Computed values

When a nanosheet of WMo2S4TeSe is calculated with GFN1-xTB (tight binding), the computed lowest direct bandgap is 1.657 eV.

When InGa3PAs3 in Pm (-1.5% uniaxial strain along [010]) is calculated with revTPSS, the computed lowest direct bandgap is 0.305 eV.

We ran DFT (PBE) on Cs2PtI6 in Fm-3m (on the lattice of Rb2PtI6) and found that its computed lowest direct bandgap is 0.510 eV. Measurements on unstrained Cs2PtI6 (Fm-3m) find an optical gap of 1.3 eV (powder, UV-vis-NIR with integrating sphere).

When TiSnSi2O8 in P3 (at 1.5 GPa) is calculated with HSEsol, the computed lowest direct bandgap is 5.444 eV.

When LuAl3O6 in R3 (+2.25% biaxial strain in the (11-20) plane) is calculated with DFT (PBE), the computed lowest direct bandgap is 4.706 eV.

We ran HSE06@PBE on GaAl2As3 in Imm2 (at 1.5 GPa) and found that its computed lowest direct bandgap is 2.361 eV.

We ran r2SCAN0 on Cs2TeSe2 in Cmc21 and found that its computed lowest direct bandgap is 2.413 eV.

We ran HSE06 hybrid DFT on LiInCo4Se8 in F-43m (remark: doubtful: the step to a band edge, which was taken from another method's bands, may not hold here) and found that its computed lowest direct bandgap is 1.593 eV.

When ordered W0.25Mo0.75Se3 in Pm is calculated with HSE06@PBE (remark: doubtful: the step to a band edge, which was taken from another method's bands, may not hold here), the computed lowest direct bandgap is 0.845 eV.

When Y6ScAlN8 in C2/m is calculated with RPBE, the computed lowest direct bandgap is 0.542 eV.

We ran DFT (PBE) on BaSrHf2O6 in Cmmm (-0.75% uniaxial strain along [100]) and found that its computed lowest direct bandgap is 3.915 eV.

We ran HSE06@PBE on LuYAl2O6 in I-42m and found that its computed lowest direct bandgap is 5.671 eV.

When Pb2Ge2SeTe3 in Pmmm is calculated with DFT (PBE) (remark: doubtful: the gap is so narrow that the bands may be crossed or inverted), the computed lowest direct bandgap is 0.046 eV.

When gamma-indium(III) sulfide in P-3m1 (+2% biaxial strain in the (0001) plane, other dimensions held) is calculated with HSE06@PBE, the computed lowest direct bandgap is 1.817 eV. Experimentally, unstrained In2S3 (β, I41/amd) has a smallest direct gap of 2.03 eV (300 K, optical).

When Si2CGe in Cm (+1% biaxial strain in the (001) plane) is calculated with DFT (PBEsol) (remark: doubtful: the gap is so narrow that the bands may be crossed or inverted), the computed lowest direct bandgap is 0.050 eV.

When Sr6GaN5 in P6_3/mcm is calculated with HSE06@PBE, the computed lowest direct bandgap is 1.256 eV.

We ran DFT (PBEsol) on barium aluminum tantalate in P4/mmm and found that its computed lowest direct bandgap is 1.275 eV.

When SrAl2ZrO6 in P4/mmm is calculated with PBE0@PBE, the computed lowest direct bandgap is 5.036 eV.

When In2GeSiO7 in Cm (+2.25% shear strain between [001] and [010]) is calculated with HSE06@PBE, the computed lowest direct bandgap is 4.324 eV.

We ran DFT (PBEsol) on sinoite (disilicon dinitride oxide) (-4.5% biaxial strain in the (001) plane) and found that its computed lowest direct bandgap is 5.633 eV.

We ran GW (G₀W₀@PBE) on SiGe7 in P-43m and found that its computed lowest direct bandgap is 0.942 eV.

When ordered GaTe0.25Se0.75 in P3m1 (+1.6% biaxial strain in the (0001) plane) is calculated with HSE06@PBE, the computed lowest direct bandgap is 0.667 eV.

We ran GW (G₀W₀@LDA) on InAl2P3 in P3m1 and found that its computed lowest direct bandgap is 2.298 eV.

When spinel magnesium indium oxide in Fd-3m is calculated with DFT (PBE), the computed lowest direct bandgap is 2.054 eV.